In the lab, InN (wurtzite, P63mc) at ambient pressure shows a bulk modulus of 139 GPa (X-ray). We ran DFT-PBEsol on wurtzite indium mononitride (at 5 GPa) and found that its B0 is 159 GPa. Measurements on unstrained AlP (F-43m) find a band gap of 2.5 eV. When zincblende aluminum monophosphide (biaxially strained by +2.4% in the (001) plane) is calculated with GW (G₀W₀@PBE), the computed band gap Eg is 2.0 eV. When Sc2InAlN4 in Cmmm is calculated with DFT-PBEsol, the formation energy per atom is -1.2 eV/atom. When fcc iridium (+5.4% shear, axes [001] and [110]) is calculated with MEAM (force field), the strain energy per atom is 34.81 meV atom⁻¹ and the shear stress is 14.60 GPa. We ran DFT-PBEsol on CHfMo in P3m1 and found that its basal-plane ρλ is 17.27 10⁻¹⁶ Ω m² and its (ρλ)_c is 21.75 10⁻¹⁶ Ω m². When Ge0.25Si0.75 (diamond-type random alloy, Fd-3m) is measured, the highest zone-centre phonon is 502 cm⁻¹ (film, 300 K, Raman scattering). When ordered Ge0.25Si0.75 in P-4m2 is calculated with DFT-PBEsol (remark: without LO-TO splitting), the top zone-centre optical mode is 486 cm-1. When AlIrTi in I4mm is calculated with DFT-PBEsol, the stiffness matrix element C13 is 152.3 GPa, the stiffness matrix element C33 is 185.9 GPa, the stiffness matrix element C44 is 113.2 GPa, the Drude plasma energy ħω_p averaged over directions is 3.291 eV, the ħω_p,ab is 2.990 eV and the ωp ∥ c is 3.823 eV. We ran rSCAN on Au2S in Pn-3m (at 1 GPa) and found that its me* is 0.21 m0. We ran DFT-PBEsol on ordered Sc0.75Al0.25N in I4/mmm (biaxially strained by +0.5% in the (001) plane) and found that its a-axis length is 4.426 Å, its unit-cell parameter c is 8.670 Å, its crystal density is 4.261 g/cm^3, its mean distance to the closest neighbouring atom is 2.142 Å, its shortest N nearest-neighbour distance is 2.083 Å and its maximum distance from N to its first-shell neighbors is 2.252 Å. When dimagnesium titanate in Fd-3m (at the lattice parameters of Mg2SiO4) is calculated with mBJ, the me* is 3.17 m0. When L12 AgPt3 is calculated with optB88-vdW, the electronic DOS in a window of about ±0.4 eV centered on the Fermi energy is 0.924 states/eV per atom. When calcium subnitride in R-3m (biaxially strained by -1.5% in the (0001) plane) is calculated with PET-OMAD-S (machine-learned potential), the strain energy per atom is 4.944 meV atom⁻¹ and the avg. in-plane stress (+ = tension) is -2.161 GPa. We ran RPBE on antiperovskite Ca3NSb and found that its reciprocal of the direction-averaged inverse hole effective mass is 0.174 m0. When delta′-niobium(III) nitride (biaxially strained by -1% in the (0001) plane) is calculated with DFT-PBE, the lowest zone-center optical phonon frequency (negative if imaginary) is 176.1 cm-1. When YTaS4 in P2/c is calculated with HSE06@PBE, the computed direct band gap is 2.254 eV. When CuAu-ordered In0.5Ga0.5P in P-4m2 is calculated with DFT-PBEsol, the crystal density is 4.522 g/cm^3, the mean distance to the closest neighbouring atom is 2.417 Å, the avg. distance from In to its 4 NNs is 2.522 Å and the avg. distance from Ga to its 4 NNs is 2.382 Å. When unstrained C (phase not stated) is measured, the density is 3.51 g/cm³. When carbon in R-3m (biaxially strained by -1% in the (0001) plane) is calculated with rev-vdW-DF2, the a-axis length is 2.440 Å, the unit-cell parameter c is 20.38 Å, the crystal density is 2.278 g/cm^3, the mean distance to the closest neighbouring atom is 1.409 Å, the shortest C nearest-neighbour distance is 1.409 Å and the maximum distance from C to its first-shell neighbors is 1.409 Å. We ran PET-OMat-S (machine-learned potential) on CHfZr2 in P63/mmc and found that its lowest zone-center optical phonon frequency (negative if imaginary) is 42.20 cm-1. When SiC in P3m1 (+1.5% biaxial strain in the (0001) plane) is calculated with GFN1-xTB (tight binding), the strain energy per atom is 7.339 meV atom⁻¹ and the avg. in-plane stress (+ = tension) is 6.635 GPa. As measured, TiH2 (fcc, Fm-3m) at ambient pressure has a = 4.44 Å and a density of 3.75 g/cm³. When delta-titanium(II) hydride in Fm-3m (at 2 GPa) is calculated with DFT-PBEsol, the a-axis length is 4.357 Å, the crystal density is 4.005 g/cm^3, the mean distance to the closest neighbouring atom is 1.887 Å, the shortest H nearest-neighbour distance is 1.887 Å, the maximum distance from H to its first-shell neighbors is 1.887 Å and the volume strain εV is -1.277 %. When CuPt-ordered In0.5Ga0.5As is calculated with PET-OMAD-S (machine-learned potential), the G_VRH is 28.82 GPa, the VRH Young's modulus is 74.03 GPa, the stiffness matrix element C11 is 100.3 GPa, the stiffness matrix element C12 is 37.44 GPa, the stiffness matrix element C13 is 31.39 GPa and the stiffness matrix element C33 is 113.9 GPa. Experimentally, unstrained NiSbSc (F-43m) has a thermal conductivity of 8.1 W/(m K) (295 K, measured total). When half-Heusler NiSbSc (ε_[001] = +2.4%, uniaxial) is calculated with DFT-PBEsol, the lowest zone-center optical phonon frequency (negative if imaginary) is 192.6 cm-1, the Tr(κL)/3 at room temperature is 13.19 W m-1 K-1, the lattice contribution to the thermal conductivity normal to the c axis at room temperature is 13.74 W m-1 K-1, the lattice contribution to the c-axis thermal conductivity at room temperature is 12.07 W m-1 K-1 and the Tr(κL)/3 at room temperature with zero isotopic mass variance is 13.61 W m-1 K-1. Experimentally, unstrained Ag (Fm-3m) has an electron–phonon coupling constant of 0.11 (tunnelling). We ran DFT (r2SCAN) on 3C-metallic silver (+4.5% shear, axes [110] and [001]) and found that its electron-phonon coupling constant λ is 0.142 and its electron mean free path λ (300 K) is 49.11 nm. Experimentally, unstrained ZnS (2H, P63mc) has a band gap of 3.91 eV (2 K, gap at Gamma). When wurtzite zinc monosulfide (+3% biaxial strain parallel to (0001), zero out-of-plane strain) is calculated with hybrid DFT (HSE06), the computed band gap Eg is 3.3 eV. We ran DFT-PBEsol on BiMgPd in F-43m and found that its cell volume per atom is 22 A^3/atom. We ran DFT-PBE on tetragonal As2BaNi2 in I4/mmm and found that its cell volume per atom is 21 A^3/atom. We ran DFT-PBEsol on ordered In0.5Al0.5P in P3m1 (biaxially strained by -1.6% in the (0001) plane) and found that its out-of-plane strain normal to (0001) is 0.875 %. Experimentally, unstrained In3La (Pm-3m) has an electron–phonon coupling constant of 0.44 (by McMillan's formula, from Tc and heat capacity). We ran DFT-PBEsol on In3La in Pm-3m (ε_[110] = +3%, uniaxial) and found that its electron-phonon coupling constant λ is 0.455 and its electron mean free path λ (300 K) is 8.228 nm. In experiments on Be (P63/mmc) at ambient pressure, the electron–phonon coupling constant is 0.24 (empirical value). In experiments on Be (hexagonal, P63/mmc) at ambient pressure, the resistivity is 3.58 μΩ cm (single crystal, along c, 273 K). When beryllium in P63/mmc (at 10 GPa) is calculated with DFT (r2SCAN), the lowest zone-center optical phonon frequency (negative if imaginary) is 500.9 cm-1, the phonon-induced electrical resistivity in the c direction at room temperature is 3.141 micro-ohm cm, the electron-phonon coupling constant λ is 0.154 and the electron mean free path λ (300 K) is 83.48 nm. In experiments on unstrained SiO2 (P3221), the volume is 12.55 Å³/atom (diffraction). We ran non-SCC DFTB (tight binding) on β-cristobalite SiO2 in I-42d (+2.25% biaxial strain in the (001) plane) and found that its cell volume per atom is 15 A^3/atom. In experiments on HfSiSe (P4/nmm), the density is 8.65 g/cm³ (tetragonal, X-ray density) and a = 3.63, c = 8.32 Å (tetragonal). When hafnium silicon selenide in P4/nmm is calculated with DFT-PBEsol, the crystal density is 8.996 g/cm^3, the mean distance to the closest neighbouring atom is 2.661 Å, the a-axis length is 3.578 Å, the unit-cell parameter c is 8.236 Å and the ⟨d⟩ from the Se site to its 5 NNs is 2.782 Å. When zincblende beryllium selenide (ε_[110] = +2.4%, uniaxial) is calculated with PBEsol on HSE06 bands with spin–orbit coupling, the directionally averaged electron mobility at room temperature is 569.2 cm²/(V s), the electron mobility along the stress direction at room temperature is 774.8 cm²/(V s), the electron mobility μe at room temperature averaged over directions normal to the stress axis is 466.4 cm²/(V s), the direction-averaged hole drift mobility at room temperature is 346.6 cm²/(V s), the μh along the stress axis at room temperature is 203.2 cm²/(V s) and the mean hole mobility transverse to the applied stress at room temperature is 418.3 cm²/(V s).